At the DFT-r2SCAN level, Rh3YAs2 in C2/m, No. 12 shows a calculated density of 9.08 g/cm^3, a formation energy with respect to competing phases of 1 meV atom⁻¹, a cohesive energy of 5.30 eV atom⁻¹ and an electronic DOS g(E_F) of 0.28 per eV per atom.
At the the study of adsorption in HSE06 (starting from r2SCAN's structures) level, the CoSmB (001) surface in P4/nmm, No. 129 shows an energy of hydrogen adsorption with the Heyd–Scuseria–Ernzerhof (HSE06) functional of -0.69 eV, an energy of nitrogen adsorption with the Heyd–Scuseria–Ernzerhof (HSE06) functional of -2.29 eV and a difference in adsorption energies (H minus N) at the HSE06 level of 1.59 eV.
At the DFT-r2SCAN level, a V_Ag^× center in MgAg2GeTe4 in I-4, No. 82 (silver-rich environment) shows a formation energy of 0.59 eV.
When CdSiAs2 (I-42d) is measured, the band gap is 1.55 eV and the band gap is 1.52 eV. According to DFT-HSE06, chalcopyrite cadmium silicon diarsenide has a theoretical lowest direct bandgap of 1.51 eV and a theoretical E_g (with SOC) of 1.47 eV.
According to r2SCAN+rVV10, against HSE06's band edges, a Sb_Te center in ordered CdTe0.75Se0.25 in Pmm2, No. 25 has an acceptor ionization energy of 0.63 eV and a depth of the deepest CTL from the closest band edge of 0.63 eV.
At the DFT-r2SCAN level, the Zr4GaN3 (10-13) surface in P6_3/mmc, No. 194 shows a surface formation energy of 2.06 J m⁻².
At the r2SCANh level, In6Ba4O13 in Iba2, No. 45 shows a theoretical E_g of 1.60 eV.
According to r2SCAN+rVV10, PbCaSe2 in P4/mmm, No. 123 has a V/N of 27.6 Å³/atom.